DFT results

1. SnRhScMg in F$\bar{4}$3m, no. 216: PBEsol calculated E$_{gap}$ 0.00 eV
2. CoFeSrSi$_2$ in I$\bar{4}$m2, no. 119, +0.75% equibiaxial strain in (001): HISS V/N 16.8 Å^3/atom
3. LiNbO3-type FeTiO$_3$: r2SCAN magnetization M 0.00 μB per atom
4. AgAlSiTe3Se in P1: LDA average electron effective mass 0.46 mₑ
5. Ga$_2$ZnSTeSe$_2$ in P1, no. 1: PET-OMat-S (machine-learned potential) isotropic aggregate V$_S$ 2.203 km s⁻¹, Debye temperature from elastic constants 245.6 K
6. InBa$_2$O$_3$F in P4/nmm, no. 129, -1% equibiaxial strain in (001): evGW@r²SCAN calculated smallest direct gap 5.220 eV
7. Au$_2$Nb$_5$Ta$_3$ in Amm2, no. 38, at 4 GPa: r2SCAN (remark: without LO-TO splitting) top zone-centre optical mode 229 cm⁻¹
8. CuNbHf in P4/nmm, no. 129: PET-OMat-S (machine-learned potential) (remark: without LO-TO splitting) top zone-centre optical mode 221 cm⁻¹
9. Bi$_2$Cd$_2$Mg in P$\bar{3}$m1, no. 164: r2SCAN average DOS within approximately ±0.2 eV of the Fermi level 0.217 states/eV per atom
10. Al$_3$Ru$_4$Ti in P4/mmm, no. 123: SCAN V/N 13.4 Å^3/atom
11. Sr$_3$PN in Cm, no. 8: r²SCAN+D4 hole effective mass (harmonic mean over directions) 1.026 mₑ
12. zabuyelite (lithium carbonate) in C2/c, no. 15: rev-vdW-DF2 calculated E$_{gap}$ 5.12 eV [experiment: optical gap 7.5 eV (roughly, between 7.1 and 7.6 eV by the onset's assumed shape, at 295 K, by reflection electron energy loss spectroscopy)]
13. Ag$_4$Ru in R$\bar{3}$m, no. 166, cell parameters taken from RuPt$_4$: r2SCAN average DOS within approximately ±0.2 eV of the Fermi level 0.473 states/eV per atom, degree of spin polarisation around E$_F$ -31.65 %
14. Pb4Se3S in Cm: r2SCAN B$_0$ 9 GPa
15. MgCu2SiSe4 in Pmn21: r2SCAN calculated E$_{gap}$ 1.34 eV
16. Zn$_3$Mg$_2$O$_5$ in Cm, no. 8: PBEsol B$_0$ 134 GPa
17. Zr$_3$PtSSe$_7$ in P3m1, no. 156: LDA average DOS within approximately ±0.4 eV of the Fermi level 0.204 states/eV per atom
18. tetragonal hafnium dioxide, under uniaxial strain of +1% in the [110] direction: DD-r²SCANH+SOC calculated E$_{gap}$ 7.12 eV [experiment: unstrained HfO2 (phase not stated): band gap 5.68 eV (approximate value)]
19. Ir4NiAu in P4/mmm: HSE06 calculated E$_{gap}$ 0.00 eV
20. ZnZr$_2$N in R$\bar{3}$m, no. 166: PET-MAD-S 1.6 (machine-learned potential) Hill shear modulus 78.39 GPa, VRH-averaged elastic modulus E 190.8 GPa, elastic modulus C$_{11}$ 264.9 GPa, elastic modulus C$_{12}$ 59.26 GPa, elastic modulus C$_{13}$ 71.75 GPa, elastic modulus C$_{33}$ 128.9 GPa
21. Pd$_3$TeS$_3$Se$_2$ in Cm, no. 8: rVV10 formation enthalpy -0.28 eV atom⁻¹
22. WTiNaKN$_4$ in I$\bar{4}$, no. 82: r2SCAN average electron effective mass 1.08 mₑ
23. YIn$_2$Sc$_2$N$_5$ in R3m, no. 160: PBEsol0 calculated E$_{gap}$ 2.89 eV
24. Ag5Sn in P-62m, +1% biaxial strain in the (0001) plane: r2SCAN average DOS within approximately ±0.2 eV of the Fermi level 0.317 states/eV per atom, direction-averaged in-plane stress σ$_{ip}$ (positive for tension) 1.524 GPa